Within PBEsol, a two-dimensional structure of Ga5AlSe3S3 (remark: doubtful) is found to have a conduction band minimum below the vacuum level of 3.72 eV.

Within PBE+D3(BJ), a two-dimensional structure of MoPBr [P63mc] (2-layer slab) is found to have a mean distance to the closest neighbouring atom of 2.497 Å, a separation of the outermost nuclei along the surface normal of 9.656 Å and an avg. interlayer spacing of 6.235 Å.

A Na-on-Ba substitution in barium titanium manganese oxide Ba2TiMnO6 [Fm-3m] (1 in every 8 substituted) was studied in PBEsol (remark: not the ground state; doubtful), where its energy of substitution equals 4.21 eV.

Within PBE, a (0001)-oriented surface of α-quartz germanium dioxide [P3221] (7.6-Å-thick slab) is found to have an ionisation energy of 8.26 eV.

Within r2SCAN+rVV10, neutral interstitial N in ThCr2Si2-type Ir2YSi2 (supercell size: 25 atoms, reference: pure elements) is found to have an E_f of -0.46 eV.

Within PBEsol, cubic boron phosphide is found to have a lattice parameter a of 4.521 Å, a crystal density of 3.003 g/cm3, a mean distance to the closest neighbouring atom of 1.958 Å and a mean separation ⟨d⟩ between boron and its 4 closest neighbors of 1.958 Å. Experiment gives BP (F-43m) a = 4.538 Å (sphalerite, 298 K, low-temperature form) and a density of 2.97 g/cm³ (cubic, theoretical density).

Within PET-OMat-S (machine-learned potential), a neutral missing In atom in yttrium indium nitride Y3InN4 [R-3m] (in-plane biaxial strain of +1.2%, (0001) orientation (pseudocubic {111}), 32-atom simulation cell, elemental phases as reference) is found to have an E_f of 4.66 eV.

A neutral missing Cr atom (site 3 of 3) in Cr2Se3 (chromium(III) selenide) [R-3] (30 atoms/cell) was studied in r²SCAN, where its electronic density of states near the Fermi level (within about 0.4 eV) equals 0.296 states/eV per atom, its spin polarization near the Fermi level equals 2.81 %, its net spin magnetisation per cell equals 0.741 Bohr magnetons and its max. atomic spin moment m_s equals 2.998 Bohr magnetons.

A (010) film of WMo (about 9 Å thick ({110} on the underlying cubic axes), with Nb for the outermost Mo) was studied in LDA, where its electron work function equals 4.91 eV.

A neutral Mo vacancy (site 1 of 2) in TiMoN2 [P3m1] (32-atom cell, from the pure elements) was studied in PBEsol, where its E_f equals 2.46 eV.

A (001)-oriented surface of strontium silver oxide Sr2AgO4 [I4/mmm] (18.7-Å-thick slab) was studied in LDA (remark: doubtful), where its electronic density of states near the Fermi level (within about 0.2 eV) equals 0.182 states/eV per atom.

Within LDA, a neutral missing Sn atom in Cs2SnCl6 (cesium hexachlorostannate) [Fm-3m] (36 atoms/cell) is found to have a computed largest energy gap near the Fermi level of 1.161 eV and a computed E_LUMO − E_HOMO of 0.516 eV. In the lab, undoped Cs2SnCl6 (Fm-3m) shows an optical gap of 4.89 eV (powder, diffuse reflectance).